Simulation summary

Q: What does DFT-LDA give for an ultrathin sheet of SeTe₃W₂ (remark: doubtful)?
A: The IP is 5.18 eV.

Q: What does revPBE give for AgCl in P63mc (remark: without LO-TO splitting)?
A: The maximum zone-center phonon frequency (no LO-TO splitting) is 176 cm^-1.
Experimentally, AgCl (Fm-3m) has a highest zone-centre phonon of 105 cm⁻¹ (290 K, far-infrared reflection).

Task: estimate the REBO (force field) result for an ultrathin sheet of MoS₂ (molybdenum disulfide) (biaxially strained in plane by -1.6%).
Answer: E_strain 9.421 meV/atom and average in-plane stress (tensile positive) -3.387 N/m

Q: What does GGA-PBEsol give for Y2PCl3 in P4/mmm?
A: The frequency of the lowest Γ-point optical mode (negative values denote imaginary frequencies) is 34.53 cm^-1.